Simulation summary

Compound  Symmetry  Case  Method  Result  lab value
AlPt intermetallic  Pmma  with the lattice vectors of CoPt  WC  theoretical energy band gap 0.00 eV  unstrained AlPt (P213): band gap 0 eV (a metal, no gap)
3R-WS₂  R3m  -1.2% (0001) biaxial strain  r2SCAN+D3(BJ)  strain energy E_s 5.286 meV/atom; average of the two in-plane principal stresses (tension taken as positive) -3.908 GPa  -
Ca₂CuZn₃ intermetallic  R-3m  -  DFT (PBEsol)  cell volume per atom 18.4 Å³ per atom  -
ordered Hg₀.₈Zn₀.₂S  R3m  -  DFT (PBEsol)  formation energy per atom -0.30 eV atom⁻¹  -